Simulation summary

We ran HSE06 on CsKAgPO4 (Pnma) and found that its calculated smallest direct gap is 3.96 eV.

When CsSrTaO4 (Pnma) is calculated with r2SCAN, the shear modulus is 21 GPa and the modulus of elasticity in tension is 56 GPa.

We ran r2SCAN on Hf4B2Te (P63/mmc) and found that its crystallographic density D_x is 11.14 g cm⁻³, its E_coh per atom is 6.33 eV per atom and its electronic DOS g(E_F) is 0.404 per eV per atom.

When ordered Zr0.5Ti0.5Se2 (P2/m) is calculated with rev-vdW-DF2, the calculated band gap E_g is 0.00 eV.

We ran r2SCAN+rVV10 on Ba7LaO8 (Fm-3m) and found that its volume is 20.3 Å³/atom.

We ran r2SCAN+rVV10 on NaNdS2 (R-3m) and found that its shear modulus is 31 GPa and its modulus of elasticity in tension is 76 GPa.

When Rb3Sc8S12 (P2/m) is calculated with r2SCAN, the shear modulus is 30 GPa and the modulus of elasticity in tension is 76 GPa.

We ran r2SCAN+rVV10 on Rb2ZnO2 (Ibam) and found that its volume is 18.4 Å³/atom. In the lab, Rb2ZnO2 (P21/c) shows a volume of 21.15 Å³/atom (diffraction).

We ran r2SCAN on Bi2CdO6 (P-31m) and found that its crystallographic density D_x is 8.19 g cm⁻³, its energy relative to competing phases is 67 meV atom⁻¹ and its E_coh per atom is 3.48 eV per atom.

We ran r2SCAN+rVV10 on RaLa24As23 (C2) and found that its crystallographic density D_x is 6.56 g cm⁻³, its energy relative to competing phases is 288 meV atom⁻¹, its E_coh per atom is 5.09 eV per atom and its electronic DOS g(E_F) is 0.54 per eV per atom.

We ran r2SCAN on interstitial H in W2Be3Si (R-3m) and found that its binding energy of an extra hydrogen atom to the host lattice is -1.43 eV, its effective volume of one added hydrogen atom is 3.0 Å3 and its H-induced change in net cell magnetic moment (one atom added) is 0.00 Bohr magnetons.

When the (310) surface of Cu2HgAl2Te5 (C222) is calculated with r2SCAN+rVV10, the surface energy σ is 0.49 J m⁻².